YGaSn (P-62m); PET-OMAD-S (machine-learned potential); VRH shear modulus G 19.77 GPa; Young's modulus (Voigt–Reuss–Hill average) 53.73 GPa; stiffness matrix element C11 84.27 GPa; stiffness matrix element C12 61.38 GPa; stiffness matrix element C13 47.55 GPa; stiffness matrix element C33 88.83 GPa
WMo₂ReSe₈ (Pmm2); rev-vdW-DF2; D_calc 8.086 g/cm3; average nearest-neighbor distance ⟨dNN⟩ 2.532 Å; cell parameter a 3.279 Å; lattice parameter b 13.06 Å; unit cell dimension c 5.722 Å; ⟨dNN⟩ (Se site, 3-fold coordination) 2.544 Å
Ti3Co3Ge2Si (P-6); DFT-r2SCAN; V/N 13.2 A^3/atom
Ge₂SSe (Pmn2₁), +1.6% biaxial strain parallel to (010), zero out-of-plane strain; rev-vdW-DF2; average nearest-neighbor distance ⟨dNN⟩ 2.517 Å; shortest S–neighbor distance in the first coordination shell 2.442 Å; longest S–neighbour distance in the first coordination sphere 2.510 Å
HfZr₂TiSe₈ (R3m), pressurized to 4 GPa; optB86b-vdW; calculated band gap 0.00 eV
MgZnPb2Sb4 (I-4); DFT-PBEsol; D_calc 6.025 g/cm3; average nearest-neighbor distance ⟨dNN⟩ 2.723 Å; cell parameter a 6.453 Å; unit cell dimension c 13.12 Å; ⟨dNN⟩ (Pb site, 4-fold coordination) 2.913 Å
HfV₃O₈ (C222); DFT-r2SCAN; calculated band gap 0.00 eV
Pb₃SO₆ (Cmcm); DFT-r2SCAN (remark: doubtful); hole effective mass mh* harmonically averaged over directions 4.228 m_0
CoAu₂Cu (C2/m), +2% biaxial strain parallel to (100), zero out-of-plane strain; RPBE; average DOS within approximately ±0.2 eV of the Fermi level 0.977 states/eV per atom; mean carrier speed at the Fermi energy 2.669 10⁵ m/s; spin polarization near the Fermi level -71.19 %; largest atomic spin magnetic moment 1.904 μ_B; ΔE vs. the undeformed cell 11.38 meV atom⁻¹; mean in-plane normal stress in the tension-positive convention 5.513 GPa
SnGeBi₂Te₅ (P1), ordered P1 structure with 56% unlike-atom pairs; PW91; configurational energy (Cm ordering taken as zero) -0.342 meV atom⁻¹
CoNi₂Si₆ (Immm), uniaxial strain ε = +1% along [100]; DFT-PBEsol; average DOS within approximately ±0.2 eV of the Fermi level 0.151 states/eV per atom
Cd₂Hg₂S₃Se (P3m1); MACE-MPA-0 (machine-learned potential); stiffness matrix element C44 11.50 GPa; Voigt-Reuss-Hill Poisson ratio ν_VRH 0.366; longitudinal wave velocity of the polycrystalline aggregate 3.260 km s⁻¹; transverse sound velocity vt of the polycrystalline aggregate 1.496 km s⁻¹; Debye characteristic temperature from elastic data 166.0 K
BaSrZr₂O₆ (Amm2); DFT-PBE; enthalpy of formation -3.28 eV atom⁻¹
Rb₅Cl₄I (P4/mmm); GW (G0W0@PBE); calculated smallest direct gap 6.228 eV
InS (R3m); PBE+D3 (remark: without LO-TO splitting); highest Γ-point phonon frequency 291 1/cm [experiment: InS (Pnnm): highest zone-centre phonon 317.6 cm⁻¹ (single crystal, 300 K, Raman scattering)]
marcasite-type OsP₂ (Pnnm), uniaxial strain ε = +0.8% along [010]; DFT-PBE (remark: without LO-TO splitting); highest Γ-point phonon frequency 518 1/cm
rutile VO₂, -2.4% biaxial strain parallel to (110); DFT-PBEsol; net magnetic moment μ 0.30 μB/atom
Ta₃Nb₂N₅ (Amm2); MACE-MPA-0 (machine-learned potential); enthalpy of formation -1.09 eV atom⁻¹
bcc Au; DFT-PBE (remark: doubtful); V/N 18.0 A^3/atom [experiment: Au (Fm-3m): volume 16.88 Å³/atom (293 K, diffraction)]
Se (P3₁21), pressurized to 4 GPa; DFT-PBEsol; D_calc 6.062 g/cm3; average nearest-neighbor distance ⟨dNN⟩ 2.466 Å; minimum Se–neighbor distance d_min 2.466 Å [experiment: Se (phase not stated) at ambient pressure: density 4.81 g/cm³ (printed as specific gravity)]
CrTiCO (Cm), on the lattice of CrTiCN; DFT-PBEsol; net magnetic moment μ 0.00 μB/atom
Cd₃S₂Se (P3m1), [0001] axis strained by +2%, remaining dimensions unchanged; HSE06@PBE; calculated band gap 1.38 eV
BiPd (P2₁/c); DFT-PBE; D_calc 11.98 g/cm3; average nearest-neighbor distance ⟨dNN⟩ 2.894 Å; cell parameter a 5.720 Å; lattice parameter b 10.83 Å; unit cell dimension c 5.752 Å; conventional unit cell angle β 100.9 degrees [experiment: BiPd (sobolevskite, P63/mmc): density 11.88 g/cm³ (X-ray density)]
hexagonal close-packed Ir; AM05 (remark: doubtful: it includes the strain energy of another functional's geometry); total energy with respect to the face-centered cubic phase 83.62 meV atom⁻¹
Y₃Co₂Ge₂ (Pbcm); DFT-PBE; net magnetic moment μ 0.00 μB/atom
Pb₂WMoO₈ (I-4); PET-OMat-S (machine-learned potential); lowest optical phonon frequency at Γ (imaginary shown as negative) 50.24 1/cm
orthorhombic TlBr; HSE06@PBE; calculated smallest direct gap 2.736 eV [experiment: TlBr (Pm-3m): smallest direct gap 3.02 eV]
Ru₂GaP (P2₁), uniaxial strain ε = -1% along [001]; DFT-r2SCAN (remark: doubtful: the gap is so narrow that the bands may be crossed or inverted); calculated smallest direct gap 0.216 eV
Pt₃Zn₃Sn₂ (Pmm2), -1% biaxial strain parallel to (010); DFT-PBEsol (remark: doubtful); ΔE vs. the undeformed cell 1.906 meV atom⁻¹
ZrPd₃Si₃Ge (Pm); DFT-PBEsol; average DOS within approximately ±0.2 eV of the Fermi level 0.381 states/eV per atom
TiSO₅ (Pnma); TPSS; V/N 14.1 A^3/atom [experiment: volume 12.95 Å³/atom (298 K, diffraction)]
hexagonal GaN, +3% biaxial strain parallel to (0001); DFT-PBEsol; total (electronic + ionic) dielectric constant 11.3 [experiment: unstrained GaN (2H, P63mc): static permittivity 8.9]